Computed values

[PBEsol] tetragonal Co2NiPt3 in #123: C13 = 187.3 GPa, C33 = 344.3 GPa, C44 = 143.8 GPa, max. atomic spin moment ms = 1.907 Bohr magnetons, Voigt-Reuss-Hill Poisson ratio ν_VRH = 0.294
[r2SCAN] L12 Pt3In in Pm-3m, Ag substituting for Pt, 1 in 24: substitutional energy = 0.4 eV
[SevenNet-l3i5 (machine-learned potential)] L12 Pt3Tm: volume = 17 Å³/atom; vs measured: volume 16.48 Å³/atom (diffraction)
[PBEsol+D3(BJ)] monoclinic As3Ga7InP5 in #8, germanium at the gallium position (site 6 of 7), 7.14% Ge substitution (remark: doubtful): calculated maximum bandgap in the neighbourhood of the Fermi energy = 0.332 eV